formula  symmetry  case  lab value  theory  remark  result
Ac1 Rb2 Se4 Y1  P2/m  I substituting for Se (next to 2 Ac, 3 Rb and 1 Y), 1 in 16  -  hybrid DFT (HSE06)  -  calculated largest spacing between adjacent energy levels near the Fermi level 2.937 eV; calculated E_LUMO − E_HOMO 0.000 eV
argutite (germanium dioxide)  -  -  band gap = 4.68 eV (rutile)  HISS  -  calculated largest spacing between adjacent energy levels near the Fermi level 5.407 eV; calculated E_LUMO − E_HOMO 5.407 eV
CaFeOSe  Pnma  -  optical gap = 1.83 eV (taking the gap as indirect, at room temperature, by optical absorption, on a single crystal); CaFeOSe (Cmc21): ordered moment = 3.52 μB (for Fe, 5 K, powder neutron diffraction)  DD-r2SCANH  -  calculated largest spacing between adjacent energy levels near the Fermi level 2.496 eV; calculated E_LUMO − E_HOMO 2.496 eV; largest local spin magnetic moment μ_spin 3.259 μ_B
O8 Sn1 Zr3  P-43m  Ga substituting for Sn, 1 in 4  -  DFT-PBEsol  -  calculated largest spacing between adjacent energy levels near the Fermi level 4.043 eV; calculated E_LUMO − E_HOMO 0.000 eV
iron phosphate  C2  Ge substituting for P, 1 in 4  -  DFT-PBEsol  -  calculated largest spacing between adjacent energy levels near the Fermi level 1.140 eV; calculated E_LUMO − E_HOMO 0.000 eV
wolframite-type GaTaO4  P2/c  Co substituting for Ga, 1 in 4  undoped GaTaO4 (P2/c): band gap = 4.61 eV (powder, diffuse reflectance)  DD-RSH-CAM  -  calculated largest spacing between adjacent energy levels near the Fermi level 5.868 eV; calculated E_LUMO − E_HOMO 5.868 eV
wurtzite gallium arsenide  -  Rh substituting for Ga, 1 in 24  undoped GaAs (F-43m): band gap = 1.42 eV (296 K, photoluminescence peak)  r2SCAN50  -  calculated largest spacing between adjacent energy levels near the Fermi level 2.705 eV; calculated E_LUMO − E_HOMO 2.705 eV
S1 Se2 Sr3  Immm  -  -  B3LYP  -  calculated largest spacing between adjacent energy levels near the Fermi level 3.639 eV; calculated E_LUMO − E_HOMO 3.639 eV
C1 Cd1 F1 K1 O3  P-6c2  neutral Cd vacancy, 42-atom cell  undoped C1 Cd1 F1 K1 O3 (P-6m2): optical gap = 5.46 eV (powder, UV-vis diffuse reflectance)  hybrid DFT (HSE06)  -  calculated largest spacing between adjacent energy levels near the Fermi level 4.170 eV; calculated E_LUMO − E_HOMO 0.000 eV; largest local spin magnetic moment μ_spin 0.226 μ_B
Br6 Cd1 Na2 Sn1  R3  neutral Br self-interstitial, 30-atom cell  -  DFT (LDA)  doubtful: the moment doesn't fit the electron count, so bands are partly filled on this k-mesh  calculated largest spacing between adjacent energy levels near the Fermi level 1.640 eV; calculated E_LUMO − E_HOMO 0.000 eV
H8 K1 N3  C222_1  neutral H vacancy (site 1 of 4), 48-atom cell  -  DFT-PBEsol  doubtful  calculated largest spacing between adjacent energy levels near the Fermi level 1.796 eV
ordered Hg0.5Zn0.5Te  C222  neutral Te vacancy (site 2 of 2), 24-atom cell  -  PBE0-1/3  -  calculated largest spacing between adjacent energy levels near the Fermi level 2.281 eV; calculated E_LUMO − E_HOMO 2.281 eV
K2NiF4-type strontium orthotitanate  -  Ce substituting for Ti, 1 in 5  undoped Sr2TiO4 (I4/mmm): band gap = 3.25 eV (powder, photoelectrochemical photocurrent spectrum)  hybrid DFT (HSE06)  -  calculated largest spacing between adjacent energy levels near the Fermi level 3.815 eV; calculated E_LUMO − E_HOMO 3.815 eV
ordered Sn0.75Si0.25O2  Immm  -  -  DFT (r2SCAN)  -  calculated largest spacing between adjacent energy levels near the Fermi level 2.293 eV; calculated E_LUMO − E_HOMO 2.293 eV
zinc telluride  P6_422  -  ZnTe (F-43m): band gap = 2.26 eV (298 K)  hybrid DFT (HSE06)  -  calculated largest spacing between adjacent energy levels near the Fermi level 1.286 eV; calculated E_LUMO − E_HOMO 1.286 eV
chalcopyrite silver gallium selenide  -  Co substituting for Ag, 1 in 8  undoped AgGaSe2 (I-42d): band gap = 1.83 eV  MS1  doubtful  calculated largest spacing between adjacent energy levels near the Fermi level 0.533 eV
alpha-rhombohedral boron  -  substitutional Sn (6-fold site), 1 in 48  undoped B (phase not stated): band gap = 1.55 eV (298 K)  hybrid DFT (HSE06)  -  calculated largest spacing between adjacent energy levels near the Fermi level 1.433 eV; calculated E_LUMO − E_HOMO 0.000 eV
Ba4 O3  P-43m  Cs substituting for Ba, 1 in 16  -  hybrid DFT (HSE06)  doubtful: a hybrid seldom loses a moment, so this one has probably kept a false state from its start  calculated largest spacing between adjacent energy levels near the Fermi level 1.673 eV; calculated E_LUMO − E_HOMO 0.000 eV; total magnetization of the cell 0.000 μ_B; largest local spin magnetic moment μ_spin 0.000 μ_B
ordered InSe0.75S0.25  P-3m1  neutral S vacancy, 48-atom cell  -  N12  -  calculated largest spacing between adjacent energy levels near the Fermi level 0.494 eV; calculated E_LUMO − E_HOMO 0.494 eV
As1 Bi1 Li2 Mg2  P-4m2  Cd substituting for Mg, 1 in 8  -  RS-DDH  -  calculated largest spacing between adjacent energy levels near the Fermi level 0.872 eV; calculated E_LUMO − E_HOMO 0.872 eV
As1 Cu1 Se2  Pnma  neutral Se self-interstitial, 32-atom cell  -  HSEsol  -  calculated largest spacing between adjacent energy levels near the Fermi level 0.628 eV; calculated E_LUMO − E_HOMO 0.628 eV
Bi2 Se2 Te1  -  I substituting for Se (6-fold site) in a sheet, 1 in 14  -  hybrid DFT (HSE06)  -  calculated largest spacing between adjacent energy levels near the Fermi level 1.298 eV; calculated E_LUMO − E_HOMO 0.000 eV
Be1 Mg1 P4 Si2  I-4  Cd substituting for Mg, 1 in 4  -  DD-r2SCANH  -  calculated largest spacing between adjacent energy levels near the Fermi level 2.106 eV; calculated E_LUMO − E_HOMO 2.106 eV
C2 N2 Pb1 S2  C2/c  neutral N-on-S antisite, 28-atom cell  -  r2SCAN+rVV10  -  calculated largest spacing between adjacent energy levels near the Fermi level 2.066 eV; calculated E_LUMO − E_HOMO 0.735 eV
NaCa2TlI6  Amm2  Se substituting for I (site 1 of 4), 1 in 18  -  HSE03  -  calculated largest spacing between adjacent energy levels near the Fermi level 3.285 eV; total magnetization of the cell 1 μ_B; largest local spin magnetic moment μ_spin 0.376 μ_B
Al3 P2 Sb1  P-4m2  -  -  hybrid DFT (HSE06)  -  calculated largest spacing between adjacent energy levels near the Fermi level 1.240 eV; calculated E_LUMO − E_HOMO 1.240 eV
ThCdNAs  R-3m  P substituting for N, 1 in 8  -  DD-r2SCANH  -  calculated largest spacing between adjacent energy levels near the Fermi level 1.267 eV; calculated E_LUMO − E_HOMO 1.267 eV
wolframite-type scandium tantalate  -  Ag substituting for Sc, 1 in 4  -  B3PW91  -  calculated largest spacing between adjacent energy levels near the Fermi level 2.961 eV; calculated E_LUMO − E_HOMO 1.873 eV; total magnetization of the cell 2 μ_B; largest local spin magnetic moment μ_spin 0.805 μ_B
Lu1 Nb1 O8 Si2  I-4  neutral Lu vacancy, 60-atom cell  -  hybrid DFT (HSE06)  -  calculated largest spacing between adjacent energy levels near the Fermi level 2.656 eV; calculated E_LUMO − E_HOMO 0.242 eV; total magnetization of the cell 3 μ_B; largest local spin magnetic moment μ_spin 0.373 μ_B
Pb3 S1 Se2  P-1  neutral Pb vacancy (site 3 of 4), 24-atom cell  -  DFT (r2SCAN)  -  calculated largest spacing between adjacent energy levels near the Fermi level 0.865 eV; calculated E_LUMO − E_HOMO 0.000 eV
Mg1 O5 V2  Cmcm  -  -  hybrid DFT (HSE06)  doubtful  calculated largest spacing between adjacent energy levels near the Fermi level 3.495 eV
Ba3SrTa2O9  P-3m1  -  -  hybrid DFT (HSE06)  -  calculated largest spacing between adjacent energy levels near the Fermi level 5.050 eV; calculated E_LUMO − E_HOMO 5.050 eV